Q: What does DFT-LDA give for VNiSi (F-43m)?
A: The E_f is -0.37 eV per atom.

Task: estimate the r²SCAN result for HfWC2 (Pmm2) (keeping the TaWC2 lattice).
Answer: mean NN distance 2.188 Å and average of the 6 shortest interatomic distances from the Hf site 2.292 Å

Q: What does GGA-PBE give for SnSiO4 (C2/m)?
A: The effective mass of electrons is 0.60 m_0.

Task: estimate the PBEsol+D3(BJ) result for InHF2 (P4/mmm) (-2.4% biaxial strain in the (001) plane, other dimensions held).
Answer: directionally averaged hole effective mass (harmonic mean) 0.545 m_0, strain energy Es 17.76 meV/atom and average in-plane normal stress (+ tensile, − compressive) -7.361 GPa

Q: What does GGA-PBE give for AgAuO (P4/mmm)?
A: The crystallographic density Dx is 10.76 g/cm3, the mean NN distance is 2.267 Å, the a is 3.339 Å, the cell length c is 4.440 Å and the average of the 4 shortest interatomic distances from the Au site is 2.361 Å.

Task: estimate the r²SCAN result for Ru3Ir (P-3m1) (+2% biaxial strain in the (11-20) plane).
Answer: strain along the (11-20) plane normal -1.116 %

Task: estimate the r²SCAN result for fcc Cd (remark: doubtful).
Answer: average electron speed at the Fermi level 15.04 10⁵ m/s and energy with respect to the hexagonal close-packed structure 28.41 meV/atom

Task: estimate the r2SCAN+rVV10 result for NbTiSe3Te (P3m1) (-0.75% isotropic strain within the (0001) plane).
Answer: a 3.509 Å, cell length c 12.97 Å, crystallographic density Dx 6.064 g/cm3, mean NN distance 2.616 Å, shortest Nb nearest-neighbour distance 2.582 Å and distance from niobium to the furthest atom in its first coordination sphere 2.798 Å

Task: estimate the LAK result for CsCl-type IrAl.
Answer: cell volume per atom 13.5 Å^3/atom

Task: estimate the EAM (force field) result for ZrTi (Pm-3m) (under 15 GPa) (remark: without LO-TO splitting).
Answer: highest-frequency Γ mode without LO–TO splitting 274 cm⁻¹

Q: What does GGA-PBEsol give for α-Ga2O3 (R-3c) (+2.4% uniaxial deformation along [11-20], cell otherwise fixed)?
A: The effective mass of electrons is 0.21 m_0.
In experiments on Ga2O3 (alpha (corundum, rhombohedral), R-3c), the electron mass is 0.316 m_e (film, along c, infrared ellipsometry).

Task: estimate the GGA-PBE result for BaTe3 (P-42_1m).
Answer: E_f -0.89 eV per atom

Q: What does GGA-PBE give for MnFePdNi5 (Amm2) (-1.2% uniaxial strain along [010])?
A: The cell volume per atom is 11.9 Å^3/atom.

Q: What does r2SCAN+D3(BJ) give for CuSn2ZnO4 (P4/nmm) (remark: doubtful)?
A: The largest atomic spin magnetic moment is 0.220 μB.

Task: estimate the HSE06@PBE result for InGa3Al2N6 (Cm) ([010] axis strained uniaxially by +1%).
Answer: calculated electronic band gap 3.07 eV

Task: estimate the GGA-PBEsol result for CdPbSSe (R3m) (+1.6% isotropic strain within the (0001) plane).
Answer: strain energy Es 3.207 meV/atom and average in-plane normal stress (+ tensile, − compressive) 1.407 GPa